First-principles data

Formula & Symmetry & Case & Functional & Remark & Result & measured \\
\hline
Ta$_{3}$Pt$_{4}$Cu & Pmmm, #47 & fixed Ta$_{3}$Ru$_{4}$Cu cell & HISS & - & density of states within about 0.2 eV of the Fermi level 0.490 states/eV per atom & - \\
BaSiP$_{2}$O$_{8}$ & C2/m, #12 & - & BEEF-vdW & - & volume 12.9 Å³/atom & - \\
TiVZn$_{4}$ & F-43m, #216 & - & PBEsol+DMFT & not the ground state & largest lasting moment of a d shell in the paramagnet 2.285 μB; largest instantaneous moment of a d shell 2.880 μB & - \\
Mg$_{3}$MoP$_{4}$ & Pmn2$_{1}$, #31 & uniaxially strained by +0.5% along [100] & PET-OMAD-S (machine-learned potential) & - & lowest optical phonon at the zone centre (negative if imaginary) 48.93 cm⁻¹ & - \\
HgNi & Pm-3m & -2.25% biaxial strain in the (001) plane, other dimensions held & vdW-DF2 & - & calculated band gap 0.00 eV & - \\
CdCuOS & P4/nmm, #129 & (100) biaxial strain, ε$_{∥}$ = +1.5%, ε$_{⊥}$ = 0 & r2SCAN+SOC & - & density of states within about 0.2 eV of the Fermi level 0.237 states/eV per atom; energy relative to the unstrained cell 3.052 meV/atom; mean in-plane stress, positive in tension 2.007 GPa & - \\
CdZnSeTe & I2$_{1}$2$_{1}$2$_{1}$, #24 & - & DFT-HSE06 & - & longest distance from Cd to its first shell of neighbours 2.799 Å & - \\
MgNb$_{2}$B$_{6}$ & P6/mmm, #191 & - & PBEsol+DMFT & - & largest lasting moment of a d shell in the paramagnet 0.098 μB; largest instantaneous moment of a d shell 1.676 μB; mass enhancement of the quasiparticles 1.052 & - \\
HfSiGe$_{2}$O$_{8}$ & Pmmm, #47 & - & DD-RSH-CAM & - & calculated smallest direct gap 4.962 eV & - \\
Ti$_{2}$WNi & P4/mmm, #123 & - & HSEsol & - & calculated band gap 0.00 eV & - \\
ZnHgS$_{2}$ & Pmn2$_{1}$, #31 & under biaxial strain of +0.75% in the (001) plane & DFT-PBEsol & - & calculated smallest direct gap 0.509 eV & - \\
CdY$_{4}$Zn$_{2}$Al & R-3m, #166 & - & SG4 & - & density of states within about 0.2 eV of the Fermi level 0.879 states/eV per atom & - \\
AlB$_{2}$N$_{3}$ & P3m1, #156 & pressurized to 3 GPa & DFT-r2SCAN & - & lattice constant a 2.742 Å; lattice constant c 6.744 Å; density 3.426 g/cm³; mean distance to the nearest neighbour 1.588 Å; shortest distance from B to its first shell of neighbours 1.518 Å; longest distance from B to its first shell of neighbours 1.670 Å & - \\
HfZr$_{3}$Zn$_{2}$In$_{2}$ & I4mm, #107 & - & PET-OMAD-S (machine-learned potential) & - & shear modulus (Hill average) 45.70 GPa; Young's modulus (Hill average) 119.1 GPa; highest zone-centre vibration of the computed cell 219.0 cm⁻¹; energy of mixing from Zr2ZnIn and Hf2ZnIn in the P4/mmm structure -1.464 meV/atom; Poisson's ratio (Hill average) 0.303; longitudinal speed of sound in a polycrystal 4.314 km/s & - \\
Mg$_{2}$CdO$_{3}$ & Immm, #71 & - & DFT-PBEsol & - & energy of formation -2.13 eV/atom & - \\
Sn2GeSi7 & R3m & - & PET-OMAD-S (machine-learned potential) & - & bulk modulus 71 GPa & - \\
Pb2CaSnTe4 & P2/m & - & LDA (VWN) & - & calculated smallest direct gap 0.516 eV & - \\
ScNb$_{2}$Zn$_{6}$ & P6/mmm, #191 & - & AM05 & - & density of states within about 0.2 eV of the Fermi level 0.655 states/eV per atom & - \\
Hf$_{4}$CO & P2/m, #10 & - & DFT-HSE06 & without LO-TO splitting & top optical phonon 594 cm-1 & - \\
LaSeCl & Pnma, #62 & - & DFT-PBEsol & doubtful & static permittivity 18.2 & - \\
Mn2Fe2InGa3 & Fmmm & - & MS-PBEl & not the ground state & density of states within about 0.4 eV of the Fermi level 0.509 states/eV per atom; spin polarisation near the Fermi level -20.47 %; largest spin moment on one atom 2.933 μB & - \\
Ca$_{3}$CoO$_{6}$ & C2/m, #12 & - & DFT-PBEsol & - & energy of formation -2.03 eV/atom & - \\
Zn$_{4}$Si & I-42m, #121 & - & DFT-r2SCAN & - & density of states within about 0.2 eV of the Fermi level 0.280 states/eV per atom; Drude plasma energy (mean over directions) 6.960 eV; Drude plasma energy (in the basal plane) 7.046 eV; Drude plasma energy (along c) 6.785 eV; resistivity times mean free path, ρλ (mean over directions) 11.13 10⁻¹⁶ Ω m²; resistivity times mean free path, ρλ (in the basal plane) 11.02 10⁻¹⁶ Ω m² & - \\
MgSnN$_{2}$ & I-42d, #122 & - & DFT-HSE06 & - & calculated smallest direct gap 2.224 eV; hole mass (harmonic mean over directions) 0.463 m_e & MgSnN2 (alloy, Fm-3m): band gap 2.3 eV \\
Si4C3Ge & Pmm2 & at 3 GPa & DFT-HSE06 & - & volume 12.1 Å³/atom & - \\
W$_{3}$VSi$_{2}$C$_{6}$ & P3m1, #156 & - & DFT-HSE06 & - & calculated band gap 0.00 eV & - \\
Fr$_{2}$Rb$_{4}$IBr$_{5}$ & C2/m, #12 & - & DD-RSH-CAM+SOC & - & calculated band gap 6.39 eV & - \\
AuCu & P2$_{1}$3, #198 & - & DFT-r2SCAN & - & density 14.49 g/cm³; mean distance to the nearest neighbour 2.632 Å; lattice constant a 4.924 Å; mean distance from the Cu site to its 7 nearest neighbours 2.636 Å & AuCu (tetra-auricupride, P4/mmm): density 15.03 g/cm³ \\
Na2BaS2 & I4/mmm & - & WC & - & energy of formation -1.37 eV/atom & - \\
SnSi$_{5}$ & I-4m2, #119 & - & PET-OMAD-S (machine-learned potential) & - & shear modulus (Hill average) 37.93 GPa; Young's modulus (Hill average) 97.63 GPa; elastic constant C11 136.5 GPa; elastic constant C12 37.92 GPa; elastic constant C13 56.91 GPa; elastic constant C33 111.6 GPa & - \\
Au3N & Pm-3m & - & DFT-r2SCAN & - & density 12.79 g/cm³; mean distance to the nearest neighbour 2.141 Å; lattice constant a 4.282 Å; mean distance from the Au site to its 2 nearest neighbours 2.141 Å & - \\
Hf$_{2}$TeSe$_{3}$ & Cm, #8 & - & RPA@r2SCAN & - & energy of formation -1.34 eV/atom & - \\